Computed values

Crystal, Symmetry, Case, Functional, Remark, Result, observed
In3Al2P5, R-3m, -, MS1, -, cell volume per atom 19 Å^3/atom, -
C18H10Se2, P21/c, -, GW (G0W0@r2SCAN), -, theoretical minimum direct band gap 3.821 eV, -
ScTe (scandium monotelluride), P63/mmc, (0001) plane strained biaxially by +2%, MACE-MPA-0 (machine-learned potential), -, energy difference ΔE with respect to the unstrained lattice 3.881 meV atom⁻¹; avg. in-plane stress (+ = tension) 1.229 GPa, -
Os2BC3, Fmm2, -, PBEsol, -, ΔHf 0.6 eV/atom, -
CTe2 (carbon ditelluride), Ibam, -, r2SCAN+D3(BJ), -, shear modulus (VRH average) 4.24 GPa; VRH-averaged elastic modulus E 10.68 GPa; Poisson's ratio νH in the Hill approximation 0.259, -
WV3Si2C6, P3m1, "P3m1 ordered phase, 8% dissimilar pairs", r2SCAN, -, degree of spin polarisation around EF 13.10 %; maximum site-projected spin moment 0.495 Bohr magnetons, -
PtTa5, C2/m, -, rVV10, -, electronic density of states near the Fermi level (within about 0.2 eV) 0.668 states/eV per atom, -
NbSnS2Se2, C2/m, -, HSE06+D3(BJ), without LO-TO splitting, highest Γ-point phonon frequency 331 1/cm, -
AgScCs2H6, Fm-3m, -, r2SCAN, -, ΔHf -0.2 eV/atom, -
Pb4CdS5, I4/mmm, -, M06, -, theoretical energy gap 1.8 eV, -
W2TiCr2N5, P3m1, "P3m1 ordered phase, 5% dissimilar pairs", BEEF-vdW, doubtful: it includes the strain energy of another functional's geometry, ΔHf -0.5 eV/atom, -
Au6In2Ge, C2/m, on the lattice of Au6In2Ag, SG4, -, theoretical energy gap 0.0 eV, -
Pt4Hf2Mg2SbAs3, C2, (001) plane strained biaxially by -2.4%, optPBE-vdW, -, energy difference ΔE with respect to the unstrained lattice 12.62 meV atom⁻¹; avg. in-plane stress (+ = tension) -4.378 GPa, -
Ga2Cu3Ni3, Pmmm, (010) plane strained biaxially by +1.5%, PBEsol, -, cell volume per atom 12 Å^3/atom, -
Al3GaMn4, Pmmm, (100)-layered antiferromagnetic order, PBEsol, -, total magnetic moment per atom 0.0 μB per atom, -
RuTiSr2O6, P4/mmm, "P4/mmm ordered phase, 33% dissimilar pairs", HSE06, -, electronic density of states near the Fermi level (within about 0.4 eV) 0.289 states/eV per atom, -
GaAgSO, P1, "P1 ordered phase, 60% dissimilar pairs", HSE06, doubtful: it includes the strain energy of another functional's geometry, total energy with respect to the I212121-ordered phase 1.653 meV atom⁻¹, -
CaB6, Pm-3m, -, LDA, -, cell volume per atom 10 Å^3/atom, volume = 10.21 Å³/atom (diffraction)
WTi3Ta4, P4/mmm, -, PET-OMAD-S (machine-learned potential), -, B0 146 GPa, -
AuSnBi, P-43m, -, HSE06, -, theoretical energy gap 0.0 eV, -
Co2MoHf3Ge3, Amm2, -, r2SCAN, -, ΔHf -0.6 eV/atom, -
beta-acetonitrile (methyl cyanide), -, -, rVV10, -, me* 1.19 m₀, -
Zn2Ir2VTiMg2, P-4m2, -, LDA (VWN), -, theoretical energy gap 0.0 eV, -
Bi (bismuth), Pnma, relaxed from P21/m, PBEsol, "doubtful: the k-mesh, or the interpolation on it, may be too coarse", electronic density of states near the Fermi level (within about 0.2 eV) 0.448 states/eV per atom; ⟨vF⟩ 6.068 10⁵ m/s, -